DFT results

compound & symmetry & case & method & remark & result & observed \\
\hline
Fe₂Co₃Sn & P3̄m1 & lattice fixed to that of Fe₂Co₃Ge & HSE06 & - & magnetic moment 1.83 μB per atom & - \\
RbPbSbCl6 & P312 & - & PBEsol+D3 & doubtful: it relaxed to a cell whose proportions differ from the given one's by over 8% & elastic Debye temperature 100.4 K & - \\
Ga₄SiO₈ & C2/m & (001) biaxial strain, ε = +1.5% & r2SCAN & - & lowest optical phonon at the zone centre (negative if imaginary) 107.2 cm⁻¹; mean electronic relative permittivity 3.501; long-wavelength refractive index (mean over directions) 1.871 & - \\
CaMgTe₂ & Cmcm & - & PBEsol & - & calculated band gap 1.57 eV & - \\
ScPd5Sb & P4/mmm & - & PBEsol & - & density of states within about 0.2 eV of the Fermi level 0.209 states/eV per atom; shear modulus (Hill average) 60.05 GPa; Young's modulus (Hill average) 159.8 GPa; elastic constant C11 213.7 GPa; elastic constant C12 119.7 GPa; elastic constant C13 135.2 GPa & - \\
RuCuGa₂ & Fm3̄m & - & LDA & - & formation energy -0.13 eV per atom & - \\
Y₄NiCu₃ & P4/mmm & lattice fixed to that of Sc₄NiCu₃ & PBEsol & - & density of states within about 0.2 eV of the Fermi level 0.638 states/eV per atom & - \\
ScAlWO₆ & P3̄1c & - & HISS & - & calculated band gap 5.15 eV & - \\
Hg₂Zn₅S₅Te₂ & R3m & - & r2SCANh+SOC & - & volume 23.7 Å³ per atom & - \\
bct In & - & [110] axis strained uniaxially by +1.6% & r2SCAN & - & density of states within about 0.2 eV of the Fermi level 0.404 states/eV per atom; mean Fermi velocity 16.49 10⁵ m/s; Drude plasma energy (mean over directions) 10.53 eV; resistivity times mean free path, ρλ (mean over directions) 7.590 10⁻¹⁶ Ω m²; energy relative to the unstrained cell 1.117 meV/atom; uniaxial stress, positive in tension 0.688 GPa & unstrained In (I4/mmm): plasma energy = 10.9 eV (unrestricted Drude plus two-Lorentz fit) \\
SrAgIn & Imm2 & - & r2SCAN+rVV10 & - & volume 27.0 Å³ per atom & - \\
w-BAs & - & - & LDA & - & volume 13.4 Å³ per atom & BAs (F-43m): volume = 13.63 Å³/atom (diffraction) \\
LaV₂CoIr & Cmcm & - & MACE-MPA-0 (machine-learned potential) & doubtful: it relaxed to a cell whose proportions differ from the given one's by over 8% & bulk modulus 103 GPa & - \\
Cu₂ZnSiS₄ & Pmn2₁ & uniaxially strained by +2.25% along [001], zero transverse strain & PBEsol & doubtful & static dielectric constant 9.9 & - \\
ordered MgSe₀.₅Te₀.₅ & P4/mmm & - & MACE-MPA-0 (machine-learned potential) & - & shear modulus (Hill average) 30.74 GPa; Young's modulus (Hill average) 76.72 GPa; elastic constant C11 92.08 GPa; elastic constant C12 25.71 GPa; elastic constant C13 31.64 GPa; elastic constant C33 94.71 GPa & - \\
Mg2CdZnTe4 & P-4m2 & - & TM & - & calculated smallest direct gap 1.804 eV & - \\
Cu2YBiO6 & R3 & - & r2SCAN & doubtful & magnetic moment 0.00 μB per atom & - \\
HgBi₂ & P3̄m1 & - & PBEsol & - & calculated band gap 0.00 eV & - \\
FeTl₃ & P4₂/mnm & - & HSE06 & - & calculated band gap 0.00 eV & - \\
SrMgZnGa2 & I-4m2 & - & PET-OMat-S (machine-learned potential) & - & shear modulus (Hill average) 24.25 GPa; Young's modulus (Hill average) 60.88 GPa; elastic constant C11 64.73 GPa; elastic constant C12 25.23 GPa; elastic constant C13 32.74 GPa; elastic constant C33 62.89 GPa & - \\
NbZrSnSe₆ & R3 & - & r2SCAN+rVV10 & - & volume 25.4 Å³ per atom & - \\
VS₂ & R3̄m & - & rev-vdW-DF2 & - & density of states within about 0.4 eV of the Fermi level 0.633 states/eV per atom; spin polarisation near the Fermi level 3.28 %; largest spin moment on one atom 0.415 μB & - \\
Cd₄Al₂PNO₄ & Cm & - & r2SCAN+D3(BJ) & - & formation energy -1.33 eV per atom & - \\
ScAl₅N₆ & P4̄m2 & - & PBEsol & without LO-TO splitting & highest zone-center phonon 828 cm⁻¹ & - \\
Ba2IrZnN & P4/mmm & -1% uniaxial strain along [110] & r2SCAN+SOC & - & volume 25.3 Å³ per atom & - \\
TiSi & Cmcm & - & LDA & - & volume 14.2 Å³ per atom & - \\
Y₂HfNbSi₂ & P4̄m2 & - & PBEsol & - & lowest optical phonon at the zone centre (negative if imaginary) 121.7 cm⁻¹; resistivity from phonons at 300 K (in the basal plane) 49.16 μΩ cm; resistivity from phonons at 300 K (along c) 100.7 μΩ cm; electron-phonon coupling constant λ 0.307; electrons' mean free path at 300 K 4.040 nm & - \\
NiCuAl₂ & R3m & - & optB86b-vdW & doubtful & mean Fermi velocity 6.062 10⁵ m/s & - \\
Li₅TaO₅ & C2/m & - & r2SCAN & - & formation energy -2.53 eV per atom & - \\
Fe₅Ga & Cmmm & - & PBEsol+SOC & - & density of states within about 0.2 eV of the Fermi level 0.873 states/eV per atom; largest spin moment on one atom 2.291 μB; largest orbital moment on one atom, in size 0.069 μB & - \\
4H-Ge & P63/mmc & -2.4% uniaxial strain along [11-20], other dimensions held & SG4 & - & lowest optical phonon at the zone centre (negative if imaginary) 45.27 cm⁻¹ & - \\
Hf₄AuGeN₂ & P6̄m2 & - & PBEsol & - & lowest optical phonon at the zone centre (negative if imaginary) 53.67 cm⁻¹; resistivity from phonons at 300 K (in the basal plane) 23.21 μΩ cm; resistivity from phonons at 300 K (along c) 102.4 μΩ cm; electron-phonon coupling constant λ 0.385; electrons' mean free path at 300 K 6.770 nm & - \\